DFT results

Sr2TiNbO6 in P4/mmm, -1.2% biaxial strain in the (110) plane by MACE-MPA-0 (machine-learned potential) => volume 12.8 Å³ per atom
Hg2MnF4 in #55 by PBE+U => volume 17.7 Å³ per atom
B20 cobalt monosilicide by GFN1-xTB (tight binding) => volume 11.5 Å³ per atom
In3Ga2AlAs6 in #115, +2.4% axial strain in the [100] direction by PET-OMAD-S+D3(BJ) (machine-learned potential) => volume 24.9 Å³ per atom
BaDy2NiS5 in #140 by GGA-PBE => volume 21.7 Å³ per atom
Mg2Zn2S3Se in P3m1, -1.6% biaxial strain in the (0001) plane by SevenNet-l3i5+D3(BJ) (machine-learned potential) => volume 21.3 Å³ per atom
Al3B5As8 in #8 by PET-MAD-S 1.6 (machine-learned potential) => volume 17.4 Å³ per atom
Ti4Cr2Ge5 in #72 by GGA-PBE => volume 14.9 Å³ per atom
B4 magnesium selenide by GGA-PBEsol => volume 26.1 Å³ per atom
In5P4Sb in #160 by GFN1-xTB (tight binding) => volume 27.9 Å³ per atom
BaAlGe in P-6m2 by vdW-DF2 => volume 31.1 Å³ per atom
BaSnHfZrO6 in #160 by GGA-PBE => volume 15.0 Å³ per atom
Ba4CdO5 in #139 by WC => volume 19.4 Å³ per atom
wurtzite silicon carbide, biaxially strained by +1.5% in the (0001) plane by PBE+D3(BJ) => volume 10.5 Å³ per atom; vs experiment: unstrained SiC (P63mc): volume 10.34 Å³/atom (diffraction)
CoPdZnIn in F-43m, at 4 GPa by PET-OMat-S (machine-learned potential) => volume 15.0 Å³ per atom
LiAgS in #216 by LDA => volume 16.4 Å³ per atom